Simulation summary

Q: What does PBEsol give for Mg4Rh4Ir3P6 in Pm-3n?
A: The volume per atom is 14.2 Å³/atom.

Task: estimate the r2SCAN result for hexagonal TiP in P6₃/mmc.
Answer: volume per atom 15.5 Å³/atom

Task: estimate the r²SCAN+rVV10 result for YInF6 in Pmn21.
Answer: volume per atom 11.6 Å³/atom

Q: What does r²SCAN+D4 give for orthorhombic CuAlTeSe in I2₁2₁2₁?
A: The volume per atom is 24.1 Å³/atom.

Q: What does r2SCAN give for trigonal Na₂SnF₆ in P3̄1m?
A: The volume per atom is 13.4 Å³/atom.

Task: estimate the r²SCAN+U result for pyrolusite (MnO₂).
Answer: volume per atom 9.2 Å³/atom
In experiments on it, the volume is 9.25 Å³/atom (diffraction).

Task: estimate the r2SCAN result for orthorhombic MoNiAs in Pnma.
Answer: volume per atom 13.5 Å³/atom

Q: What does r2SCAN give for cubic RbAlO₂ in Fd3̄m?
A: The volume per atom is 16.1 Å³/atom.
Experimentally, it has a volume of 15.47 Å³/atom (diffraction).

Task: estimate the r2SCAN result for tetragonal SrYAsS in P4/mmm.
Answer: volume per atom 26.0 Å³/atom

Q: What does r²SCAN+rVV10 give for KSi2(NH)(NH2)N2 in P21?
A: The volume per atom is 10.6 Å³/atom.

Task: estimate the r²SCAN+rVV10 result for ErLuCl6 in R-3.
Answer: volume per atom 26.3 Å³/atom

Q: What does r²SCAN+rVV10 give for tetragonal YOCl in P4/nmm?
A: The volume per atom is 16.7 Å³/atom.
Measurements on YOCl (P4/nmm) find a volume of 16.75 Å³/atom (diffraction).

Task: estimate the r2SCAN result for rhombohedral RbSb(BO₃)₂ in R3̄.
Answer: volume per atom 13.4 Å³/atom
As measured, RbSb(BO3)2 (Cc) has a volume of 12.67 Å³/atom (293 K, diffraction).

Q: What does r2SCAN give for orthorhombic La₂Rh₃Si₅ in Ibam?
A: The volume per atom is 17.5 Å³/atom.

Task: estimate the r²SCAN+rVV10 result for tetragonal Ce₃Ru₂B₂N₃ in I4/mmm.
Answer: volume per atom 13.9 Å³/atom

Task: estimate the r2SCAN result for orthorhombic MgPt₃O₆ in Cmmm.
Answer: volume per atom 11.2 Å³/atom

Q: What does r²SCAN+rVV10 give for NaLiPtSb in F-43m?
A: The volume per atom is 17.3 Å³/atom.

Q: What does r²SCAN+rVV10 give for K2BaTe2 in C2/m?
A: The volume per atom is 45.3 Å³/atom.

Task: estimate the r2SCAN result for triclinic K₂PbO₂ in P1̄.
Answer: volume per atom 22.5 Å³/atom

Task: estimate the PBE result for hexagonal ThCu₂ in P6/mmm.
Answer: volume per atom 19.5 Å³/atom
Measurements on ThCu2 (P6/mmm) find a volume of 19.29 Å³/atom (diffraction).

Q: What does r²SCAN+rVV10 give for rhombohedral Au₂InGa₂Sn in R3m?
A: The volume per atom is 21.5 Å³/atom.

Task: estimate the vdW-DF3-opt2 result for ilmenite KSbO₃.
Answer: volume per atom 15.5 Å³/atom
Experimentally, it has a volume of 15.11 Å³/atom (diffraction).

Q: What does r2SCAN give for tetragonal Ca₂Al₆O₁₁ in P4₂/mnm?
A: The volume per atom is 9.3 Å³/atom.

Q: What does r²SCAN+rVV10 give for triclinic BaAg₄S₃ in P1?
A: The volume per atom is 22.9 Å³/atom.